[GGA-PBEsol] MgCdZnO3(0 1 0) slab (#8), slab thickness = 5.0 Å: EA = 4.1 eV
[PBE+D3(BJ)] SnSe2 (tin diselenide) (#227): longitudinal wave speed cL in a polycrystal = 3.384 km s⁻¹, S-wave velocity of the polycrystalline material = 1.974 km s⁻¹, θD from the mean sound velocity = 217.3 K; vs lab value: SnSe2 (1T, CdI2-type, P-3m1): Debye temperature 180 K (powder, calorimetric, low-temperature heat capacity)
[GGA-PBEsol] Ga5As4Sb (#8), Zn incorporated on the Ga sublattice (site 5 of 5), substitution level 1/15 (remark: doubtful): a-axis length = 7.030 Å
[GGA-PBE] SnGe7 (#38), As incorporated on the Ge sublattice (site 2 of 5), with 7.14% arsenic: electronic density of states near the Fermi level (within about 0.4 eV) = 0.161 states/eV per atom
[PBE+D3(BJ)] Na2CdPb (F-43m), neutral Pb-on-Cd antisite, 32-atom cell: electronic density of states near the Fermi level (within about 0.4 eV) = 0.260 states/eV per atom
[DFT-LDA] epsilon-titanium monoxide(10-11) slab, slab thickness = 9.5 Å: E_vac − EF = 3.7 eV; vs lab value: TiO (phase not stated): work function 4.7 eV (photoemission spectroscopy)
[GGA-PBEsol] TiS2 (titanium disulfide) (#29): theoretical E_gap = 0.3 eV; vs lab value: TiS2 (C6, P-3m1): optical gap 0.7 eV (298 K, Ti1+xS2, x near 0)
[rev-vdW-DF2] FePS3 (iron phosphorus trisulfide) (#12), 2D form, thickness 1 layer: energy of cleavage = 0.3 J/m²
[r2SCAN+D3(BJ)] As2Te3 (arsenic telluride) (#12), 2D form, thickness 1 layer: ionisation energy = 4.9 eV
[HSE06 hybrid DFT] Ti2N2ClBr, neutral Br on the Cl site in a sheet, supercell size: 24 atoms: theoretical largest Eg near the Fermi energy = 1.612 eV, theoretical ε(lowest unoccupied) − ε(highest occupied) = 1.612 eV
[GGA-PBEsol] K2NO8I (#119) (remark: doubtful: it includes the strain energy of another functional's geometry): formation energy from the elements = -0.5 eV/atom
[r2SCAN meta-GGA] 3R-calcium disilicide, (0001) biaxial strain, ε∥ = -1.2%: electronic density of states near the Fermi level (within about 0.4 eV) = 0.166 states/eV per atom
[r2SCAN meta-GGA] GaAl2AsP2 (Imm2): arithmetic mean of the Voigt and Reuss shear moduli = 50.71 GPa, Young's modulus (Voigt–Reuss–Hill average) = 126.8 GPa
[HSE06 hybrid DFT] tetragonal zircon BiVO4 (I41/amd), (110) surface, 7.8 Å film: EA = 5.0 eV
[GGA-PBE] ZrTiN2 (#166), neutral vacant N site, 28-atom supercell, elemental reference states: formation energy = 2.7 eV
[DFT-LDA] InSe (indium monoselenide) (#160), 2D form, thickness 1 layer: EA = 4.7 eV; vs lab value: InSe (layered, R3m): electron affinity 4.45 eV (few layers)